Calculated properties

formula, symmetry, case, functional, remark, result, measured
GeSb2Se2Te2, -, "atomically thin sheet, strained -1.5% along both in-plane axes", PBEsol, doubtful, conduction band minimum below the vacuum level 5.1 eV, -
Pt3RhAl4, #146, -, PBE, -, cell volume per atom 15 A^3/atom, -
Fe4PtNi5, P2/m, -, PBEsol, -, net magnetic moment μ 1.4 Bohr magnetons per atom, -
Cr5Te8, C2/m, -1% biaxial strain in the (001) plane, MACE-MPA-0 (machine-learned potential), doubtful: it relaxed to a cell whose proportions differ from the given one's by over 8%, E(ε) − E(0) 1.279 meV per atom; half-trace of the in-plane stress tensor (compression negative) -0.803 GPa, -
HfTi3O8, C222, at 12 GPa, GFN1-xTB (tight binding), doubtful, hole effective mass (harmonic mean over directions) 2.271 m_0, -
Mg3TlNiO6, #167, -, PBE+U, -, cell parameter a 8.963 Å; unit cell dimension c 10.70 Å, -
Nb2S3Te, #156, -, MACE-MPA-0 (machine-learned potential), doubtful: it includes the strain energy of another functional's geometry, ΔEf -0.8 eV atom⁻¹, -
NbMo2CN2, #187, -, PBEsol, -, electronic density of states near the Fermi level (within about 0.2 eV) 0.290 states/eV per atom, -
NbWMo3, Fmm2, -1% biaxial strain in the (001) plane, r²SCAN, -, calculated bandgap 0.0 eV, -
SbAlP2, P-4m2, -, PBEsol+SOC, -, electronic density of states near the Fermi level (within about 0.2 eV) 0.382 states/eV per atom; average Fermi velocity 5.139 10⁵ m/s, -
Ge2STe, #160, -, PBEsol, -, cell parameter a 3.970 Å; unit cell dimension c 19.70 Å; crystal density 5.650 g/cm³; mean distance to the closest neighbouring atom 2.705 Å; minimum first-shell distance around Ge 2.601 Å; longest Ge bond length in the first coordination shell 2.856 Å, -
PbCdSe2, #160, -, PBE, -, effective mass of electrons 0.23 m_0, -
Si2C3, #119, +1.8% [110]/[001] shear strain, GFN1-xTB (tight binding), -, E(ε) − E(0) 2.005 meV per atom; shear stress τ 3.556 GPa, -
GeSiC2, P-6m2, at 6 GPa, rev-vdW-DF2, -, calculated bandgap 1.0 eV, -
λ-manganese dioxide, -, (001) plane strained biaxially by -0.75%, PBEsol, -, net magnetic moment μ 1.0 Bohr magnetons per atom, -
Ga4As3Bi, #25, (001) plane strained biaxially by +0.75%, SevenNet-0 (machine-learned potential), -, E(ε) − E(0) 0.529 meV per atom; half-trace of the in-plane stress tensor (compression negative) 0.428 GPa, -
RuIrNiAl, #160, -, PBE, -, cell volume per atom 14 A^3/atom, -
KInSe2, I-42d, +1% biaxial strain in the (001) plane, PBE, -, ε⊥ (normal to the (001) plane) -1.978 %, -
Ti3ReS8, P-6m2, -, PBE+D3(BJ), doubtful, electronic density of states near the Fermi level (within about 0.4 eV) 0.413 states/eV per atom; spin polarization near the Fermi level 2.90 %, -
NaLiS2, P3m1, -, PBEsol, -, ΔEf -0.9 eV atom⁻¹, -
cubic cesium hexafluoroaluminate, -, uniaxially strained by -1% along [110], PET-MAD-S 1.6 (machine-learned potential), -, cell volume per atom 20 A^3/atom, unstrained Cs3AlF6 (Fm-3m): volume = 20.26 Å³/atom (diffraction)
MgIr2Al, #225, -, PW91, -, cell volume per atom 14 A^3/atom, -
CsRbFCl, #99, -, PBE+D3(BJ), -, mean electronic dielectric constant ε∞ 2.178; long-wavelength index of refraction (isotropic average) 1.476; ne − no -0.005, -
Ti3NbAl2C2, #187, -, SevenNet-l3i5 (machine-learned potential), -, incompressibility 144 GPa, -
SnGeSi4N8, #6, "-3% biaxial strain parallel to (001), zero out-of-plane strain", GFN1-xTB (tight binding), doubtful, hole effective mass (harmonic mean over directions) 4.974 m_0, -
TiTa2Co9, #123, pressurized to 2.5 GPa, PBEsol, -, change in cell volume -0.929 %, -
InAl2Sb3, #156, -, PBE, -, ΔEf -0.1 eV atom⁻¹, -
BaCoOSe, #63, -, PBEsol, -, cell parameter a 4.040 Å; unit-cell parameter b 12.80 Å; unit cell dimension c 6.098 Å; crystal density 6.134 g/cm³; mean distance to the closest neighbouring atom 2.267 Å; minimum first-shell distance around Se 2.395 Å, -
ruthenium(III) bromide, -, atomically thin sheet, HSEsol, -, calculated bandgap 1.1 eV, -
AuAg3Sn4, #12, -, MACE-MPA-0 (machine-learned potential), -, G_Hill 8.50 GPa; E_Hill 24.18 GPa, -
BaCdOSe, #63, -, LDA, doubtful: it includes the strain energy of another functional's geometry, ΔEf -1.7 eV atom⁻¹, -
titanium dioxide, #227, pressurized to 1.5 GPa, GFN1-xTB (tight binding), -, cell volume per atom 21 A^3/atom, TiO2 (P42/mnm) at ambient pressure: volume = 10.40 Å³/atom (diffraction)